At the GAM level, Au2AlGaO4 [R-3m] (remark: without LO-TO splitting) shows a highest phonon wavenumber at q = 0 (without LO–TO splitting) of 662 cm^-1.
At the DFT (PBEsol) level, ZnS [P3m1] (at 4 GPa) (remark: without LO-TO splitting) shows a highest phonon wavenumber at q = 0 (without LO–TO splitting) of 359 cm^-1. Measurements on ZnS (F-43m) at ambient pressure find a highest zone-centre phonon of 278 cm⁻¹ (at 16 K, by Raman scattering).
At the MACE-MPA-0 (machine-learned potential) level, AgHg2LaBi2 [P-3m1] (remark: without LO-TO splitting) shows a highest phonon wavenumber at q = 0 (without LO–TO splitting) of 95 cm^-1.
According to PET-OMAD-S (machine-learned potential), In2AlPAs2 [Pm] (remark: without LO-TO splitting) has a highest phonon wavenumber at q = 0 (without LO–TO splitting) of 407 cm^-1.
At the PET-OMat-S+D3(BJ) (machine-learned potential) level, AlAs3Ga2 [Cm, monoclinic] (remark: without LO-TO splitting) shows a highest phonon wavenumber at q = 0 (without LO–TO splitting) of 374 cm^-1.
According to DFT (PBEsol), AsCa2H [P4/nmm, tetragonal] (remark: without LO-TO splitting) has a highest phonon wavenumber at q = 0 (without LO–TO splitting) of 1072 cm^-1.
According to MEAM (force field), Co3Fe7 [P3m1, trigonal] (remark: without LO-TO splitting) has a highest phonon wavenumber at q = 0 (without LO–TO splitting) of 292 cm^-1.
At the PET-OMat-S (machine-learned potential) level, Pd5Si [P-62m, hexagonal] (remark: without LO-TO splitting) shows a highest phonon wavenumber at q = 0 (without LO–TO splitting) of 220 cm^-1.
According to DFT (PBEsol), MoRh3Al2 [P4/mmm] (remark: without LO-TO splitting) has a highest phonon wavenumber at q = 0 (without LO–TO splitting) of 387 cm^-1.
According to r2SCAN meta-GGA, MgPb5S3Se3 [P4/mmm, tetragonal] (remark: without LO-TO splitting) has a highest phonon wavenumber at q = 0 (without LO–TO splitting) of 261 cm^-1.
According to SevenNet-l3i5 (machine-learned potential), O8Pb5Sr3 [I4mm, tetragonal] (remark: without LO-TO splitting) has a highest phonon wavenumber at q = 0 (without LO–TO splitting) of 444 cm^-1.
At the EAM (force field) level, TiPdNi4 [F-43m] (remark: without LO-TO splitting) shows a highest phonon wavenumber at q = 0 (without LO–TO splitting) of 411 cm^-1.